Computed values

CdIn2PbO6 (space group R-3); M06; theoretical direct band gap: 2.048 eV
ordered Mg0.75Zn0.25O (space group Pmmm), at 12 GPa; HSE; theoretical direct band gap: 5.895 eV
Ti2N2O (space group I4/mmm), lattice parameters set to Zr2N2O values; r²SCAN; theoretical direct band gap: 1.396 eV
ordered Cd0.2Zn0.8S (space group R3m), [0001], [11-20] shear strain component = +5.4%; GGA-PBEsol; theoretical direct band gap: 1.514 eV [experimental value: Cd0.2Zn0.8S (alloy, F-43m): band gap = 3.25 eV (film, 190 nm, optical absorption)]
ordered Cd0.25Zn0.75Se0.75Te0.25 (space group Pmm2), -1.2% [010] uniaxial strain; LDA; theoretical direct band gap: 0.670 eV
ordered Hg0.5Zn0.5Se0.5S0.5 (space group Cc), -1.2% [010] uniaxial strain; LDA (remark: doubtful: the gap is so narrow that the bands may be crossed or inverted); theoretical direct band gap: 0.135 eV
HgZn3Se2Te2 (space group P3m1); HSE; theoretical direct band gap: 0.454 eV
KIrS2 (space group P-3m1); LDA; theoretical direct band gap: 1.331 eV
ordered GeS0.5Se1.5 (space group Cm), ε_biax = -3.6% in the (001) plane, all other strains zero; MVS; theoretical direct band gap: 1.781 eV
ordered CaSe0.5Te0.5 (space group P4/mmm); TASK; theoretical direct band gap: 3.029 eV
ordered Cd0.625Hg0.375S (space group P3m1); r²SCAN50; theoretical direct band gap: 3.672 eV
ordered MgS0.5Se0.5 (space group R-3m), ε_biax = -3% in the (0001) plane; HSE; theoretical direct band gap: 3.725 eV
ordered Sr0.5Ca0.5O (space group P4/mmm), at 4 GPa; r²SCAN; theoretical direct band gap: 3.798 eV
BaY2ZnSe5 (space group I4/mcm); HSE; theoretical direct band gap: 1.378 eV
ScInN2 (space group I41/amd), +0.75% biaxial strain in the (001) plane; GGA-PBEsol; theoretical direct band gap: 1.840 eV
LiZrRhSn (space group F-43m), ε_biax = -2.25% in the (001) plane, all other strains zero; evGW@r²SCAN; theoretical direct band gap: 2.229 eV
Sc3InN4 (space group Pm-3m); HSE; theoretical direct band gap: 1.793 eV
Tl6WO12 (space group R-3); revPBE0; theoretical direct band gap: 2.123 eV
NaCuC2 (space group P4/mmm), +1% uniaxial strain along [100], other dimensions held; GGA-PBEsol; theoretical direct band gap: 0.925 eV
CaOCl (space group C2/m); GGA-PBEsol; theoretical direct band gap: 3.617 eV
Na2ThP2 (space group P-3m1), +1.5% uniaxial strain along [0001]; LDA (VWN); theoretical direct band gap: 1.550 eV
K2YBiS4 (space group P2/m), +2.25% [100] uniaxial strain; r²SCAN; theoretical direct band gap: 2.674 eV
Ag2ZnPbS4 (space group I-42m), at 3 GPa; HSE (remark: doubtful); theoretical direct band gap: 0.490 eV
Cu2CdSnSeTe3 (space group Cm), +3% uniaxial strain along [010], other dimensions held; HSE; theoretical direct band gap: 0.561 eV; strain energy per atom: 6.387 meV/atom; uniaxial normal stress (compression negative): 2.294 GPa
Ge3HfO8 (space group Cmmm); HSE; theoretical direct band gap: 3.864 eV
delafossite copper(I) aluminate (space group R-3m), ε_biax = -2% in the (11-20) plane; DD-RSH-CAM; theoretical direct band gap: 5.079 eV
Li2RaGeSe4 (space group I-42m); B3PW91; theoretical direct band gap: 2.831 eV
Ga2AlAs3 (space group I-4m2); WC; theoretical direct band gap: 0.770 eV
ordered Sc0.25In0.25Al0.5N (space group R-3m), ε_biax = -3.6% in the (0001) plane, all other strains zero; r²SCAN; theoretical direct band gap: 2.552 eV
ordered In0.5Al0.5Sb (space group P3m1), ε_biax = +3% in the (11-20) plane; HSE12s; theoretical direct band gap: 0.492 eV
GaAlN2 (space group P3m1), at 12 GPa; GW (G₀W₀@PBE); theoretical direct band gap: 4.786 eV
Na2MgCl4 (space group Cmmm); DD-RSH-CAM; theoretical direct band gap: 9.055 eV